| Compound | Symmetry | Method | Volume per atom [A^3/atom] | expt. |
|---|---|---|---|---|
| θ-CuGa₂ | - | r2SCAN+rVV10 | 15.0 | volume 15.59 Å³/atom (diffraction) |
| TiP₂O₇ (titanium diphosphate) | Pc, No. 7 | r2SCAN+rVV10 | 13.2 | - |